{"formula": "LaScO3", "sg": "P6_3/mmc", "case": "+2% strain applied along the [0001] axis", "xc": "MACE-MPA-0 (machine-learned potential)", "mean atomic volume [Å^3/atom]": 15.4, "measured": "unstrained LaScO3 (Pnma): volume 13.31 Å³/atom (diffraction)"}
{"formula": "Ti5V3Si8", "sg": "Cmmm", "xc": "r2SCAN meta-GGA", "electronic density of states near the Fermi level (within about 0.4 eV) [states/eV per atom]": 0.620}
{"formula": "SnHg4SeTe4", "sg": "R3m", "xc": "DFT-LDA", "electronic density of states near the Fermi level (within about 0.2 eV) [states/eV per atom]": 0.387}
{"formula": "BaI2", "sg": "P-3m1", "xc": "PBE0@PBE", "calculated smallest valence-to-conduction band gap at the same k-point [eV]": 5.541}
{"formula": "NaAgClBr", "sg": "R3m", "case": "(0001) plane strained biaxially by +2%", "xc": "DFT (PBE)", "E_strained − E_unstrained [meV/atom]": 2.115, "mean in-plane stress σ∥ (positive = tensile) [GPa]": 0.750}
{"formula": "Sr2ZrRuO6", "sg": "C2/m", "case": "+3% [100] uniaxial strain, lateral dimensions fixed", "xc": "DFT (PBEsol)", "electronic density of states near the Fermi level (within about 0.2 eV) [states/eV per atom]": 0.283, "spin polarization near the Fermi level [%]": -95.74, "largest atomic spin magnetic moment [Bohr magnetons]": 1.345}
{"formula": "ordered InP0.5Sb0.5", "sg": "P3m1", "xc": "SCAN", "remark": "doubtful: it includes the strain energy of another functional's geometry", "ΔEf [eV atom⁻¹]": -0.18}
{"formula": "Sc2Ge2Te5", "sg": "P-3m1", "case": "(0001) plane strained biaxially by +3%", "xc": "rev-vdW-DF2", "calculated band gap [eV]": 0.67}
{"formula": "MoSSe", "sg": "P6_3mc", "case": "(0001) plane strained biaxially by +0.75%", "xc": "PBE+D3(BJ)", "calculated smallest valence-to-conduction band gap at the same k-point [eV]": 1.517}
{"formula": "CrTaS4", "sg": "Cmmm", "xc": "MACE-MPA-0 (machine-learned potential)", "mean atomic volume [Å^3/atom]": 19.2}
{"formula": "CaCN2", "sg": "R-3m", "xc": "DFT-LDA", "mean atomic volume [Å^3/atom]": 13.8, "measured": "volume 14.54 Å³/atom (diffraction)"}
{"formula": "Au6CdZrSe6", "sg": "R3", "case": "external pressure of 2 GPa", "xc": "DFT (PBEsol)", "mean atomic volume [Å^3/atom]": 21.9}
{"formula": "KScF4", "sg": "I-4m2", "xc": "DFT (PBEsol)", "softest optical mode frequency at q = 0 (negative if unstable) [cm⁻¹]": -145.0}
{"formula": "Ni3Cu3In2", "sg": "R-3m", "xc": "DFT (PBE)", "ΔEf [eV atom⁻¹]": 0.01}
{"formula": "LaIn3", "sg": "Pm-3m", "xc": "DFT (PBE)", "mean atomic volume [Å^3/atom]": 27.6}
{"formula": "ordered MnP0.5As0.5", "sg": "Pmn2_1", "case": "(001) plane strained biaxially by +1.5%", "xc": "DFT (PBEsol)", "spin polarization near the Fermi level [%]": -43.80, "largest atomic spin magnetic moment [Bohr magnetons]": 1.598, "E_strained − E_unstrained [meV/atom]": 4.921, "mean in-plane stress σ∥ (positive = tensile) [GPa]": 4.113}